Calculated properties

We ran DFT-PBEsol on HgZnSSe [P3m1, #156] and found that its formation energy is -0.40 eV per atom.

When InGa3As2Sb2 [Pm, #6] (-2% (001) biaxial strain) is calculated with DFT-PBE, the lattice parameter along the a axis is 7.342 Å, the unit-cell edge length b is 4.219 Å, the unit-cell parameter c is 7.555 Å, the ρ_calc is 5.383 g/cc, the average nearest-neighbor distance is 2.571 Å and the shortest bond length from Ga to its first coordination sphere is 2.534 Å.

When Co2Cu [I4/mcm, #140] (external pressure of 9 GPa) is calculated with DFT-PBE, the N(E) within ~0.2 eV of E_F is 1.093 states/eV per atom, the spin polarization near the Fermi level is -71.18 % and the maximum atom-resolved spin moment is 1.664 Bohr magnetons.

We ran PBE+D3 on Si3CO8 [C2] (+1.5% biaxial strain in the (001) plane, other dimensions held) and found that its theoretical VBM–CBM gap is 5.98 eV.

When PtGa [P4/mmm, #123] is calculated with PET-OMat-S (machine-learned potential), the cell volume per atom is 15.4 Å³ per atom.

When MnCoOS [Cm, #8] is calculated with TPSS, the net spin moment is 0.00 μB/atom.

We ran rigid-ion Morse (force field) on CoCr2O4 [F-43m, #216] and found that its cell volume per atom is 10.5 Å³ per atom. In the lab, CoCr2O4 (Fd-3m) shows a volume of 10.34 Å³/atom (diffraction).

We ran PET-OMAD-S (machine-learned potential) on Sr2ZnS3 [Pnma, #62] (+2.4% (001) biaxial strain) and found that its elastic strain energy is 7.559 meV per atom and its average in-plane stress (tensile positive) is 2.110 GPa.

When GeSi9 [Cm] (-2% uniaxial strain along [010]) is calculated with HSE06@PBE, the theoretical smallest direct gap is 1.435 eV.

When PbCdSe2 [P3m1, #156] is calculated with DFT-PBE, the cell volume per atom is 35.1 Å³ per atom.

When SrAg2Zn2 [I4/mmm, #139] is calculated with DFT (LDA), the ρ_calc is 7.223 g/cc, the average nearest-neighbor distance is 2.685 Å, the lattice parameter along the a axis is 4.422 Å, the unit-cell parameter c is 10.21 Å and the mean bond length between the Zn site and its 5 nearest neighbours is 2.553 Å.

When TiVCN [P3m1, #156] is calculated with DFT-PBE, the N(E) within ~0.2 eV of E_F is 0.749 states/eV per atom, the average v_F is 2.180 10⁵ m/s, the spin polarization near the Fermi level is 17.96 % and the maximum atom-resolved spin moment is 0.369 Bohr magnetons.

When Zr3C2 [P63/mmc, #194] is calculated with DFT-PBEsol, the cell volume per atom is 15.4 Å³ per atom.

We ran GFN1-xTB (tight binding) on WSeS [Cm] (-2% biaxial strain in the (001) plane) and found that its cell volume per atom is 17.2 Å³ per atom.

We ran DFT-PBE on ordered PdGe0.25Si0.75 [Pm, #6] and found that its formation energy is -0.50 eV per atom.

We ran MACE-MPA-0 (machine-learned potential) on SnSi2Ge3 [Imm2, #44] (-1.2% (001) biaxial strain) and found that its cell volume per atom is 23.6 Å³ per atom.